Cd2ZnSeTe2(010) slab (space group No. 44), 10.9 Å thick / PBE0@PBE / electron affinity 3.34 eV
InScO3(11-20) slab (space group No. 156), 11.8 Å thick / DFT-r2SCAN / electron affinity 2.73 eV
SnS2(001) slab (space group No. 227), 7.8 Å thick / HSE06@PBE / electron affinity 4.68 eV; vs expt.: SnS2 (2H polytype, hexagonal layered, P-3m1): electron affinity = 4.16 eV (single crystal, (001) face, 300 K, IPES and XPS secondary electron cut-off)
In2AlAs2Sb (space group P3m1), (11-20) surface, 6.5 Å film / DFT-HSE06 / electron affinity 4.46 eV
δ-GaSe, free-standing 2D crystal, 3L / PBE+D3 / electron affinity 3.93 eV; vs expt.: GaSe (phase not stated): electron affinity = 3.35 eV
InAl2BP4(11-20) slab (space group No. 156), 3.8 Å thick / DFT-r2SCAN / electron affinity 3.76 eV
wurtzite SiC(10-10) slab, 10.7 Å thick hydrogen-passivated film / DFT (LDA) / electron affinity 2.24 eV
wurtzite InN(10-10) slab, 9.3 Å thick / rSCAN / electron affinity 4.90 eV; vs expt.: InN (P63mc): electron affinity = 5.8 eV (approximate)
BiSbSeTe2 (space group No. 6), free-standing 2D crystal, 1 layer thick / DFT-r2SCAN (remark: doubtful) / electron affinity 4.39 eV
orthorhombic GeS (space group Pnma), sheet, 3 layers / DFT-PBEsol / electron affinity 3.62 eV; vs expt.: GeS (Pnma): electron affinity = 4.11 eV (photoemission ionisation energy minus band gap)
GeSiCSn(11-20) slab (space group No. 160), 3.7 Å thick / optB86b-vdW / electron affinity 4.19 eV
Pb3S2Se(100) slab (space group No. 44), 8.6 Å thick / HSE06@PBE / electron affinity 3.43 eV
SnBiSbTe4 (space group No. 160), free-standing 2D crystal, 2L / HSE03 (remark: doubtful) / electron affinity 4.40 eV
SnF2 (space group P41212), (001) surface, 6.3 Å film / HSE06@PBE / electron affinity 2.43 eV
Hg2P3Cl (space group C2/c), (001) surface, 11.2 Å film / PBE+D3 / electron affinity 4.77 eV
ordered InTe0.5S0.5(100) slab (space group No. 31), 8.4 Å thick / DFT-PBE / electron affinity 4.37 eV
AgCrP2Se6 (space group C2), sheet, 2 layers / DFT-r2SCAN / electron affinity 4.61 eV
Sc2InN3(10-10) slab (space group No. 164), 11.1 Å thick / SCAN / electron affinity 3.31 eV
SnPtS4 (space group C2/m), sheet, 2 layers / DFT (LDA) / electron affinity 5.29 eV
scheelite-type NaO4I(001) slab, 11.7 Å thick / DFT-PBEsol / electron affinity 6.16 eV
wurtzite CdSe(10-10) slab (space group No. 186), 7.5 Å thick / optB88-vdW / electron affinity 4.59 eV; vs expt.: CdSe (P63mc): electron affinity = 4.95 eV (approximate value)
ordered Sn0.5Ge0.5O2(100) slab (space group No. 119), 5.8 Å thick / DFT-r2SCAN / electron affinity 4.83 eV
InGaP2 (space group Pmn21), (110) surface, 3.6 Å film / PBE0@PBE / electron affinity 3.87 eV
HfGeO4(100) slab (space group No. 65), 13.0 Å thick / DFT-PBEsol / electron affinity 6.81 eV